When the (10-11) face of ZnIr2Sn2 (space group P-3m1) (12.4 Å film) is calculated with r²SCAN, the WF is 4.66 eV. We ran HSE06 on a neutral Ca vacancy (site 2 of 3) in Ca5As4P4 (space group C2/m) (26-atom cell, from the pure elements) (remark: doubtful: it includes the strain energy of another functional's geometry) and found that its formation energy is 5.03 eV. We ran HSE06 on the (11-20) face of potassium chromite (space group P63/mmc) (4.6 Å film) (remark: not the ground state) and found that its avg. NN distance rNN is 2.061 Å, its film thickness (nucleus to nucleus) is 4.321 Å and its shortest interatomic contact is 1.857 Å. We ran PBEsol on Hf2GeN (space group P63/mmc) and found that its frequency of the lowest Γ-point optical mode (negative values denote imaginary frequencies) is 63.47 cm-1. We ran MS0 on B2 Mo0.5W0.5 and found that its density of states N(E) averaged over approximately EF ± 0.4 eV is 0.496 states/eV per atom. When the (100) face of Ta3Mo8 (space group C2/m) (11.3 Å film) is calculated with HSE06 (remark: doubtful: it includes the strain energy of another functional's geometry), the specific surface energy is 3.79 J/m². We ran PET-OMat-S (machine-learned potential) on Zr2Sn (space group I4/mcm) and found that its elastic stiffness constant C44 is 82.12 GPa, its Voigt-Reuss-Hill Poisson ratio ν_VRH is 0.239, its polycrystalline P-wave velocity is 5.225 km s⁻¹, its transverse elastic wave velocity in the polycrystal is 3.060 km s⁻¹ and its θD from the mean sound velocity is 354.9 K. We ran r²SCAN on the (110) face of VPd2Cu (space group P4/mmm) (9.6 Å film) and found that its calculated bandgap energy is 0.00 eV. We ran BLYP on the (001) surface of MgCd2SSe2 (space group Immm) (11.7 Å film) (remark: doubtful: it includes the strain energy of another functional's geometry) and found that its specific surface energy is 0.27 J/m². We ran r²SCAN on a neutral vacancy on the Pt sublattice (V(Pt)) (next to 2 Ni, 8 Pt and 2 Zn) in Pt6NiZn2 (space group Fmmm) (27-atom cell) and found that its spin polarization near EF is -20.23 % and its largest local magnetic moment (spin contribution) is 1.094 Bohr magnetons. When TmMn2Ge2 (space group I4/mmm) is calculated with LDA (VWN) (remark: doubtful), the density of states N(E) averaged over approximately EF ± 0.2 eV is 3.633 states/eV per atom, the spin polarization near EF is 78.90 % and the largest local magnetic moment (spin contribution) is 1.890 Bohr magnetons. Experimentally, it has an ordered moment of 6.63 μB (polycrystal, for Tm, 2 K, neutron powder diffraction). When a neutral vacancy on the Sr sublattice (V(Sr)) (site 2 of 2) in SrCu (space group Pnma) (32-atom cell, Sr-rich) is calculated with PBEsol, the formation energy is 1.99 eV. When the (11-20) face of Ba2AuO2I (space group R-3m) (8.7 Å film) is calculated with HSE06, the specific surface energy is 0.38 J/m². We ran PBEsol on a Sn substitutional on In (Sn(In)) in TaCo2In (space group Fm-3m) (25% Sn) and found that its density of states N(E) averaged over approximately EF ± 0.4 eV is 0.634 states/eV per atom, its spin polarization near EF is -35.66 %, its total magnetic moment per cell is 8.475 Bohr magnetons and its largest local magnetic moment (spin contribution) is 1.047 Bohr magnetons. When strontium zinc oxide (space group P3121) is calculated with r2SCAN+D3(BJ), the electron effective mass is 0.38 m₀. When a Pb substitutional on Hf (Pb(Hf)) in Hf3Zn3N (space group Fd-3m) (1 in 12) is calculated with r2SCAN+SOC, the density of states N(E) averaged over approximately EF ± 0.4 eV is 0.529 states/eV per atom.